Simulation summary

- RbGdSe2 (space group R-3m): PBE atomic volume 31.9 Å3/atom [expt.: volume 30.84 Å³/atom (153 K, diffraction)]
- Mn₅Mg₃O₁₂ (space group P1): PBE atomic volume 9.9 Å3/atom
- Y₂B₃C₂ (space group Cmmm): r²SCAN atomic volume 12.1 Å3/atom [expt.: volume 12.16 Å³/atom (diffraction)]
- RuAgLa₂O₆ (space group Pnnm): r²SCAN atomic volume 15.2 Å3/atom
- Cr₂Cs₂Cl₅F (space group C2): r²SCAN+U+rVV10 atomic volume 26.1 Å3/atom
- ScMnBe4 (space group F-43m), no spin: r²SCAN atomic volume 10.4 Å3/atom
- FeNa₂Se₂ (space group Ibam): r²SCAN+rVV10 atomic volume 22.6 Å3/atom
- LiBF₄ (space group R3): r²SCAN atomic volume 13.9 Å3/atom [expt.: LiBF4 (P3121): volume 12.67 Å³/atom (200 K, diffraction)]
- β-PtO2 (space group Pnnm): HSE06+D3 atomic volume 10.4 Å3/atom
- ZnCu₂SrO₄ (space group I4mm): r²SCAN atomic volume 13.0 Å3/atom
- AlZnCsSb₂ (space group I4̄m2): r²SCAN atomic volume 31.5 Å3/atom
- CuTi₂H₂ (space group I4/mmm): r²SCAN+D3 atomic volume 9.8 Å3/atom
- VMn₁₈O₂₀ (space group P4̄2m): r²SCAN+U atomic volume 13.5 Å3/atom
- Ca3SiN (space group Pm-3m): r²SCAN atomic volume 21.9 Å3/atom
- Fe₂O₃ (space group C2): PBE atomic volume 10.9 Å3/atom [expt.: Fe2O3 (R-3c): volume 10.09 Å³/atom (diffraction)]
- Co₅Li₂O₈ (space group C2/m): r²SCAN+U atomic volume 8.9 Å3/atom